According to DD-r2SCANH, lutetium hafnate (Lu2Hf2O7) (C2/m, monoclinic) has a computed band gap Eg of 7.1 eV.
According to rVV10, epsilon-indium monoselenide (shear strain of +1.12% between the [1-100] and [0001] directions) has a computed band gap Eg of 0.0 eV. Measurements on unstrained InSe (P-6m2) find a band gap of 1.31 eV (4 K, near-band-edge photoluminescence peak).
At the BEEF-vdW level, Li2KCs3P2 (Pm, monoclinic) (shear strain of +2.25% between the [001] and [010] directions) shows a computed band gap Eg of 1.0 eV.
At the DD-RSH-CAM level, TaBa2CsO5 (Immm, orthorhombic) shows a computed band gap Eg of 6.0 eV.
According to HSE06, Pt2NiCuAl2 (R3m) (+2.25% shear strain between [1-100] and [11-20]) has a computed band gap Eg of 0.0 eV.
At the HSE06 level, Al6As5Sb (P3m1) (+3% biaxial strain in the (0001) plane, other dimensions held) shows a computed band gap Eg of 1.3 eV.
At the LDA level, PdZrGe (F-43m, cubic) (at the lattice parameters of ZrPdSn) shows a computed band gap Eg of 0.6 eV.
At the vdW-DF3-opt2 level, BaMgAl3 (F222) shows a computed band gap Eg of 0.0 eV.
According to evGW0@r2SCAN, AlIn5P4As2 (P3m1, trigonal) (biaxial ε∥ = +2.4%, (0001) plane) has a computed band gap Eg of 1.1 eV.
At the HSE06 level, BaLiN (I4mm) shows a computed band gap Eg of 1.5 eV.
At the r²SCAN level, GaIn4N5 (C2/m, monoclinic) (at the lattice parameters of Sc4GaN5) shows a computed band gap Eg of 1.3 eV. As measured, Ga0.2In0.8N (alloy, P63mc) has a band gap of 0.98 eV (film, 10 K, photoluminescence).
According to PBEsol, GaAlY6N2 (Fm-3m, cubic) (shear strain of +6.75% between the [110] and [001] directions) has a computed band gap Eg of 0.0 eV.
According to HSE06, Ga2AlPt9 (P-3m1, trigonal) has a computed band gap Eg of 0.0 eV.
According to RS-DDH, magnesium metasilicate post-perovskite (Cmcm, orthorhombic) has a computed band gap Eg of 8.3 eV. Experiment gives MgSiO3 (enstatite, Pbca) a band gap of 8.8 eV (300 K, normal-incidence specular reflectance).
According to HISS+SOC, Hf3Sr2O8 (C2/m, monoclinic) (4.5 GPa) has a computed band gap Eg of 6.8 eV.
According to HSE06, ZnSr4 (Pm-3m, cubic) (at the lattice parameters of Sr4Ag) has a computed band gap Eg of 0.0 eV.
According to HSE06, Be2C3 (Pnnm, orthorhombic) has a computed band gap Eg of 1.8 eV.
At the sX-LDA level, Rb2AuI (R3m) shows a computed band gap Eg of 2.6 eV.
At the HSE06 level, VTaMoRu (P4mm) shows a computed band gap Eg of 0.0 eV.
At the HSE06 level, LTO lanthanum cuprate shows a computed band gap Eg of 0.0 eV.
According to MS0, ZnMg4O5 (R-3m, rhombohedral) (biaxial ε∥ = -0.8%, (0001) plane) has a computed band gap Eg of 4.1 eV.
At the HSE06 level, FeRuHfSc (F-43m, cubic) shows a computed band gap Eg of 0.0 eV.
According to HISS+SOC, Zn2Cd2S3Te (R3m, rhombohedral) (-3% biaxial strain in (0001), no Poisson relaxation) has a computed band gap Eg of 0.4 eV.
According to HSE06, PbCd3S4 (Cm) (+3% biaxial strain in the (100) plane) has a computed band gap Eg of 1.6 eV.